When SrPbTi2O6 in P4/mmm, tetragonal is calculated with DFT-r2SCAN (remark: doubtful), the hole mass (harmonic mean over directions) is 1.413 m_e.
When Sn3Ge3As8 in R-3m, rhombohedral is calculated with r²SCAN+D3(BJ)-ATM, the bulk modulus is 64 GPa.
We ran SCAN on TiBiFe2O6 in R3, rhombohedral and found that its magnetic moment is 0.0 μB per atom.
When Ru3Co in Pmm2, orthorhombic is calculated with DFT-PBEsol, the magnetic moment is 0.1 μB per atom.
When WAlN2 in P3m1 is calculated with HSEsol, the calculated band gap is 0.0 eV.
When Sr2VOF6 in Cc, monoclinic is calculated with DFT-r2SCAN, the largest spin moment on one atom is 1.020 μB.
When NbS2Cl2 in C2/m, monoclinic is calculated with r²SCAN+D3(BJ), the shortest distance from S to its first shell of neighbours is 2.000 Å and the longest distance from S to its first shell of neighbours is 2.000 Å.
When CoNi3Si4 in Pm, monoclinic is calculated with GFN1-xTB (tight binding) (remark: doubtful: it relaxed to a cell whose proportions differ from the given one's by over 8%), the volume is 13 Å³ per atom.
We ran DFT-PBE on AgCuO in Cmme, orthorhombic and found that its volume is 16 Å³ per atom.
We ran DFT (LDA) on BAlP2 in R3m, rhombohedral and found that its calculated smallest direct gap is 1.406 eV.
We ran PBE+D3(BJ) on NbAs2 in I4/mmm and found that its density is 8.279 g/cm³, its mean distance to the nearest neighbour is 2.755 Å, its lattice constant a is 3.393 Å, its lattice constant c is 8.458 Å and its mean distance from the Nb site to its 8 nearest neighbours is 2.765 Å. When NbAs2 (monoclinic, C2/m) is measured, the density is 7.41 g/cm³.
When hcp rhodium metal in P63/mmc, hexagonal (+2.4% [11-20] uniaxial strain) is calculated with PET-OMat-S (machine-learned potential), the volume is 14 Å³ per atom. In experiments on unstrained Rh (Fm-3m), the volume is 13.75 Å³/atom (diffraction).
When Ga3PAs2 in Imm2 (-0.75% uniaxial strain along [001]) is calculated with GFN1-xTB (tight binding), the lowest optical phonon at the zone centre (negative if imaginary) is 64.57 cm⁻¹.
When NiAs-type nickel bismuthide (-2% [0001] uniaxial strain) is calculated with PET-OMAD-S (machine-learned potential), the lowest optical phonon at the zone centre (negative if imaginary) is 95.55 cm⁻¹.
We ran DFT (LDA) on Mo2V2S7Se in Pm, monoclinic (-3% [001] uniaxial strain) and found that its magnetic moment is 0.0 μB per atom.
When tetragonal SiS2 in I-42d (-3% uniaxial strain along [100]) is calculated with SevenNet-l3i5 (machine-learned potential), the energy relative to the unstrained cell is 2.287 meV/atom and the uniaxial stress, positive in tension is -1.031 GPa.
When ZrTaSi2 in P4/mmm, tetragonal is calculated with PET-OMat-S (machine-learned potential), the shear modulus (Hill average) is 53.10 GPa, the Young's modulus (Hill average) is 140.8 GPa, the elastic constant C11 is 200.1 GPa, the elastic constant C12 is 159.2 GPa, the elastic constant C13 is 40.17 GPa and the elastic constant C33 is 332.7 GPa.
When Ba3Au2 in R-3, rhombohedral (+2% biaxial strain parallel to (0001), zero out-of-plane strain) is calculated with DFT-PBEsol, the density of states within about 0.4 eV of the Fermi level is 0.852 states/eV per atom and the mean in-plane stress, positive in tension is 0.727 GPa.
We ran DFT-HSE06 on CdZnS2 in P-3m1, trigonal and found that its calculated smallest direct gap is 2.534 eV.
When nickel (Ni) in Fm-3m, cubic is calculated with DFT-PBEsol, the elastic Debye temperature is 507.9 K. As measured, it has a Debye temperature of 440 K (calorimetric, fit at T near theta/2).
When BaPbO2S in P4/mmm, tetragonal is calculated with PW91 (remark: doubtful), the density of states within about 0.2 eV of the Fermi level is 0.281 states/eV per atom.
When Nb3W2Mo2 in Fmm2, orthorhombic ((001) plane strained biaxially by +2.25%) is calculated with DFT (LDA), the density of states within about 0.2 eV of the Fermi level is 0.658 states/eV per atom.
When Ba2HfO4 in I4/mmm, tetragonal (at 12 GPa) is calculated with TASK, the calculated smallest direct gap is 4.985 eV.
When Sc2ZrAs2Se2 in Pmmm (+4.5% biaxial strain in the (010) plane) is calculated with PET-OMat-S (machine-learned potential), the volume is 25 Å³ per atom.